Simulation summary

Calculations on MgZrPdAg (F-43m, No. 216) with SevenNet-0 (machine-learned potential) (remark: without LO-TO splitting) yield a highest optical phonon frequency at Γ of 232 1/cm.
Calculations on V4GaC2As (P-6m2, No. 187) with r²SCAN yield a unit-cell edge length a of 3.015 Å, a lattice parameter c of 11.99 Å, a ρ of 6.552 g/cm3 and a mean NN distance of 2.177 Å.
With r²SCAN, we obtain for MgPb5SSe5 (P2/m, No. 10) (+4.5% biaxial strain in the (001) plane) a V/N of 28.8 Å^3/atom.
With r²SCAN+D3(BJ), we obtain for ordered SnS1.5Te0.5 (Pmn2_1, No. 31) (remark: doubtful: the gap is so narrow that the bands may be crossed or inverted) a computed E_gap of 0.05 eV.
Calculations on scheelite CaWO4 with DD-PBE0 yield a computed E_gap of 6.71 eV.
With r²SCAN, we obtain for Na2CaZnF6 (Fm-3m) a V/N of 14.6 Å^3/atom.
Calculations on Fe6ZnGe (P4/mmm) with PET-OMat-S (machine-learned potential) yield a bulk modulus of 138 GPa.
With HSE06, we obtain for ordered AuInS1.5Se0.5 (C2, No. 5) a computed minimum direct band gap of 2.391 eV.
With PBEsol, we obtain for tetragonal perovskite SrRuO3 (I4/mcm, No. 140) (+1% biaxial strain in the (110) plane) a frequency of the lowest Γ-point optical mode (negative values denote imaginary frequencies) of -74.96 1/cm.
With PBEsol, we obtain for Ta2In (I4/mmm, No. 139) (on the lattice of V2In) a D(E) averaged from about 0.2 eV below to about 0.2 eV above EF of 0.629 states/eV per atom and an average band velocity magnitude at EF of 4.184 10⁵ m/s.
Calculations on MnCd3Se4 (P-42m, No. 111) with PBEsol yield a Debye temperature from elastic constants of 184.8 K.
Calculations on Pd7Zn (Fm-3m, No. 225) with HISS+SOC yield a V/N of 14.7 Å^3/atom.
Calculations on CdZn2STe2 (I-4m2, No. 119) with AM05 yield a hole conductivity effective mass (directional harmonic mean) of 0.185 m_0.
With r²SCAN, we obtain for ordered Cs0.5Rb0.5InCl3 (Cm, No. 8) a V/N of 37.2 Å^3/atom.
Calculations on MgZnSeS (P1) (+2.4% biaxial strain in the (001) plane) with r²SCAN yield a static dielectric constant ε0 of 9.4.
Calculations on Cd2Zr3O8 (C2/m, No. 12) (-0.8% uniaxial strain along [001]) with r²SCAN yield an energy relative to the unstrained structure of 0.476 meV per atom and a σ (uniaxial, tension positive) of -1.339 GPa.
With SevenNet-0 (machine-learned potential), we obtain for SrAl2O4 (P2_1/m, No. 11) a V/N of 11.4 Å^3/atom. In the lab, SrAl2O4 (P21) shows a volume of 13.71 Å³/atom (diffraction).
With PBEsol, we obtain for ordered Na2Se0.75S0.25 (Pm-3m, No. 221) a V/N of 25.0 Å^3/atom.
Calculations on TiGe2 (I4/mmm, No. 139) (on the lattice of WGe2) with r²SCAN yield a frequency of the lowest Γ-point optical mode (negative values denote imaginary frequencies) of 148.6 1/cm.
Calculations on GdYO2F2 (C2/m, No. 12) with r²SCAN yield a bulk modulus of 143 GPa.
Calculations on Hf3Se2 (I4/mmm, No. 139) (+1% uniaxial strain along [110]) with HSE06+D3(BJ) yield a D(E) averaged from about 0.2 eV below to about 0.2 eV above EF of 0.262 states/eV per atom, an energy relative to the unstrained structure of 1.916 meV per atom and a σ (uniaxial, tension positive) of 3.027 GPa.
Calculations on As4O2SeS3 (P1, No. 1) with r²SCAN+D4 yield a hole conductivity effective mass (directional harmonic mean) of 0.626 m_0.
With PBEsol, we obtain for BaSc2La (P4/mmm) an elastic modulus C44 of 24.97 GPa, a ħω_p (directional average) of 3.499 eV, a Drude plasma frequency for light polarized in the basal plane of 3.954 eV, a c-axis unscreened plasma energy of 2.337 eV, a ρ0λ averaged over transport directions of 13.47 10⁻¹⁶ Ω m² and a product of resistivity and electron mean free path in the ab plane of 10.70 10⁻¹⁶ Ω m².
Calculations on NiSiS3 (C2/m) with LDA (remark: doubtful: it includes the strain energy of another functional's geometry) yield a ΔHf of -0.61 eV/atom.
Calculations on VSnSSe3 (Cm) (on the lattice of ZrSnSSe3) with MN15-L yield a D(E) averaged from about 0.2 eV below to about 0.2 eV above EF of 0.344 states/eV per atom, a degree of spin polarisation around EF of 99.99 % and a largest single-site spin moment (m_max) of 1.963 μ_B.
Calculations on LuTaO4 (Cmc2_1, No. 36) with HSE06 yield a ρ of 8.876 g/cm3, a mean NN distance of 1.989 Å, a unit-cell edge length a of 3.806 Å, a unit-cell edge length b of 15.40 Å, a lattice parameter c of 5.361 Å and a Lu-site bond length averaged over the 9 nearest neighbours of 2.577 Å. In the lab, LuTaO4 (phase not stated) shows a density of 9.75 g/cm³.
Calculations on YCu5Te (P4/mmm, No. 123) with PET-OMat-S (machine-learned potential) (remark: without LO-TO splitting) yield a highest optical phonon frequency at Γ of 199 1/cm.
Calculations on In3Al3N5Sb (Cm, No. 8) with HISS+SOC yield a computed E_gap of 0.00 eV.
With rev-vdW-DF2, we obtain for Sr2Mo4SiGe3C2 (I4mm) (remark: doubtful: it includes the strain energy of another functional's geometry) a ΔHf of -0.23 eV/atom.
Calculations on Ba3MgO (Pm-3m, No. 221) (+1% biaxial strain in the (001) plane) with SevenNet-0 (machine-learned potential) (remark: without LO-TO splitting) yield a highest optical phonon frequency at Γ of 158 1/cm.
With r²SCAN+D3(BJ), we obtain for GeBiTe3 (P-31m, No. 162) (remark: doubtful) a conduction-band effective mass of 0.19 m_0.
Calculations on Li6S2Se (I4/mmm, No. 139) with mBJ (remark: doubtful) yield a hole conductivity effective mass (directional harmonic mean) of 0.909 m_0.